{"compound": "gamma-GaSe", "space_group": "#160", "system": "under +4.5% shear between [11-20] and [1-100]", "method": "HISS", "calculated minimum direct energy gap [eV]": 2.258, "expt.": "unstrained GaSe (R3m): band gap 2.0 eV"}
{"compound": "SrMg2TeO6", "space_group": "#148", "system": "under 5 GPa pressure", "method": "QSGW", "calculated minimum direct energy gap [eV]": 7.717}
{"compound": "rubidium cadmium chloride RbCdCl3", "space_group": "#194", "method": "TASK", "calculated minimum direct energy gap [eV]": 5.704}
{"compound": "Li3PS4", "space_group": "#121", "method": "evGW0@r2SCAN", "calculated minimum direct energy gap [eV]": 5.180}
{"compound": "silver aluminum sulfide AgAlS2", "space_group": "#156", "system": "(0001) plane strained biaxially by +3%, remaining dimensions unchanged", "method": "HISS", "calculated minimum direct energy gap [eV]": 3.459, "expt.": "unstrained AgAlS2 (chalcopyrite, I-42d): band gap 3.13 eV"}
{"compound": "As4S5", "space_group": "P21/m", "system": "at 2 GPa", "method": "optB88-vdW", "calculated minimum direct energy gap [eV]": 1.789}
{"compound": "rubidium potassium thallium bromide RbK2TlBr4", "space_group": "#10", "system": "same cell size and shape as RbK2TlCl4", "method": "DD-RSH-CAM", "calculated minimum direct energy gap [eV]": 5.934}
{"compound": "Ga2Se2Te", "space_group": "#109", "system": "(100) plane strained biaxially by +4.5%", "method": "HSE06", "calculated minimum direct energy gap [eV]": 2.130}
{"compound": "Sb2SSeTe", "space_group": "#11", "system": "(010) plane strained biaxially by +3%, remaining dimensions unchanged", "method": "HSE06+D3(BJ)", "calculated minimum direct energy gap [eV]": 0.658, "strain energy [meV atom⁻¹]": 8.962, "mean in-plane stress σ_∥ (positive = tensile) [GPa]": 1.463}
{"compound": "sodium mercury phosphide Na4HgP2", "space_group": "#166", "method": "PBEsol+D3(BJ)", "calculated minimum direct energy gap [eV]": 1.263}
{"compound": "PbN3Cl", "space_group": "#11", "method": "HSE06", "calculated minimum direct energy gap [eV]": 3.770}
{"compound": "strontium barium lead sulfide Sr2BaPbS4", "space_group": "#10", "method": "LDA", "calculated minimum direct energy gap [eV]": 2.441}
{"compound": "indium sulfide InS", "space_group": "#166", "method": "r2SCAN+D3(BJ)", "calculated minimum direct energy gap [eV]": 1.180, "expt.": "InS (β, orthorhombic): smallest direct gap 2.58 eV"}
{"compound": "lanthanum zinc platinum oxide La2ZnPtO6", "space_group": "#148", "method": "DD-r2SCANH", "calculated minimum direct energy gap [eV]": 3.884}
{"compound": "Cs2TaNbO6", "space_group": "R3m", "method": "HSE06", "calculated minimum direct energy gap [eV]": 4.195}
{"compound": "8H-SiC", "space_group": "P63mc", "system": "+1.5% uniaxial strain along [0001]", "method": "mBJ", "calculated minimum direct energy gap [eV]": 3.850, "expt.": "unstrained SiC (cubic, F-43m): smallest direct gap 6.0 eV (300 K)"}
{"compound": "AlB3P2As2", "space_group": "P3m1", "method": "GFN1-xTB (tight binding)", "calculated minimum direct energy gap [eV]": 0.158}
{"compound": "In3YSb2Te6", "space_group": "#8", "method": "PBE0-1/3", "calculated minimum direct energy gap [eV]": 1.909}
{"compound": "β-NaFeO2-type MgSiN2", "method": "M05", "calculated minimum direct energy gap [eV]": 7.338, "expt.": "MgSiN2 (Pna21): smallest direct gap 6.35 eV (film, optical transmittance)"}
{"compound": "strontium magnesium titanium nitride SrMgTi2N4", "space_group": "#99", "method": "DD-RSH-CAM", "calculated minimum direct energy gap [eV]": 2.196}
{"compound": "cesium calcium iodide Cs2CaI4", "space_group": "#139", "system": "(001) plane strained biaxially by -0.8%", "method": "DD-r2SCANH", "calculated minimum direct energy gap [eV]": 6.441}
{"compound": "β-MoSi2", "system": "under +1.8% shear between [1-100] and [0001]", "method": "PBEsol", "remark": "doubtful: the gap is so narrow that the bands may be crossed or inverted", "calculated minimum direct energy gap [eV]": 0.531}
{"compound": "RbGaGeBrCl5", "space_group": "#1", "method": "HSE12s", "calculated minimum direct energy gap [eV]": 4.107}
{"compound": "pyrochlore Y2Hf2O7", "space_group": "#227", "method": "DD-RSH-CAM", "calculated minimum direct energy gap [eV]": 6.176}
{"compound": "CaYPS", "space_group": "#160", "method": "r2SCAN", "calculated minimum direct energy gap [eV]": 1.565}
{"compound": "B5N3PAs", "space_group": "#44", "method": "PBE0", "calculated minimum direct energy gap [eV]": 2.057}
{"compound": "cadmium mercury sulfide CdHg4S5", "space_group": "#44", "method": "r2SCAN0", "calculated minimum direct energy gap [eV]": 1.442}
{"compound": "Bi2O2Se", "space_group": "#139", "system": "(110) plane strained biaxially by -3%", "method": "HSE06", "calculated minimum direct energy gap [eV]": 2.131, "strain energy [meV atom⁻¹]": 20.90, "mean in-plane stress σ_∥ (positive = tensile) [GPa]": -6.250}
{"compound": "BaLaS2F", "space_group": "P4/nmm", "method": "PBEsol", "calculated minimum direct energy gap [eV]": 0.350}
{"compound": "wurtzite MgSe", "system": "(10-10) plane strained biaxially by +2.4%", "method": "RS-DDH", "calculated minimum direct energy gap [eV]": 3.882, "expt.": "unstrained MgSe (zincblende, F-43m): band gap 4.0 eV"}
{"compound": "NaAgHgSiSeTe3", "space_group": "#1", "method": "HSEsol", "calculated minimum direct energy gap [eV]": 1.204}
{"compound": "Pb2SeTe", "space_group": "#129", "system": "(001) plane strained biaxially by +0.8%", "method": "HISS", "calculated minimum direct energy gap [eV]": 0.942, "strain energy [meV atom⁻¹]": 1.580, "mean in-plane stress σ_∥ (positive = tensile) [GPa]": 0.987, "expt.": "unstrained PbSe0.5Te0.5 (alloy, Fm-3m): band gap 0.3 eV (300 K, optical gap)"}